DFT results

Compound; Symmetry; System; Theory; Remark; Result; observed
Al2Ga3InSb6; P3m1; neutral aluminum vacancy (V_Al) (site 1 of 2), calculated in a cell of 36 atoms; r2SCAN+D3(BJ); doubtful: the moment doesn't fit the electron count, so bands are partly filled on this k-mesh; "net μ_spin per cell 0.673 μ_B; maximum site-projected spin moment 0.080 μ_B"; -
Al4Ni2CoPt; P4mm; -; SCAN; -; "density of states within about 0.4 eV of the Fermi energy 0.392 states/eV per atom; DOS spin polarization near EF 0.15 %; maximum site-projected spin moment 0.904 μ_B"; -
CuPt-ordered InP0.5As0.5; -; -; PBE+D3; -; calculated gap between the highest occupied and lowest unoccupied levels 0.018 eV; -
1T-HfSe2; -; two-dimensional structure, 1-layer; HSE06@PBE; -; calculated minimum direct energy gap 2.447 eV; bulk HfSe2 (1T, P-3m1): smallest direct gap = 2.02 eV (reflectivity)
AlN; -; (10-10)-oriented surface, t_film = 8.1 Å; HSE06@PBE; -; CBM depth below vacuum 2.73 eV; AlN (P63mc): electron affinity = 1.9 eV
MnSe2; Pa-3; (001) surface, 8.7 Å film; LDA; "not the ground state; doubtful: it includes the strain energy of another functional's geometry"; surface energy per unit area 0.94 J m⁻²; -
CaCl2-type CaBr2; Pnnm; -; r²SCAN; -; mean atomic volume 33.1 Å^3/atom; volume = 32.74 Å³/atom (diffraction)
AgSrAs; P63/mmc; neutral fluorine interstitial defect (F_i), calculated in a cell of 24 atoms; r²SCAN; -; maximum host-atom displacement 0.744 Å; -
LuYO3; P63/mmc; -; HSE06@PBE; -; calculated minimum direct energy gap 5.093 eV; -
ZrTiHf2O8; P-42m; -; PBEsol+U; -; mean atomic volume 10.6 Å^3/atom; -
Ta2NbV2C5; Immm; (001)-oriented surface, t_film = 15.3 Å; GGA-PBEsol; -; surface energy per unit area 3.79 J m⁻²; -
ordered W0.5Mo0.5Se2; Pmma; selenium-site chlorine (Cl_Se) (next to 2 Mo and 1 W), 1 out of 16; r2SCAN+D3(BJ); -; "cell parameter a 13.01 Å; unit cell dimension b 3.301 Å; c-axis length 5.703 Å; average bond length at the dopant site (3 nearest neighbors) 2.525 Å; relative change in volume per atom -0.524 %"; -
Y2Al5InN8; R-3m; -; HSE06; -; calculated energy band gap 1.70 eV; -
Mn3Sn; P63/mmc; (0001) surface, 4.2 Å film; GGA-PBE; -; E_vac − EF 4.39 eV; -
MnKS2; C2/c; (001)-oriented surface, t_film = 9.7 Å; revPBE; -; E_vac − EF 4.30 eV; -
La2O2Bi2Se3S; -; two-dimensional structure; r²SCAN; doubtful; CBM depth below vacuum 4.27 eV; -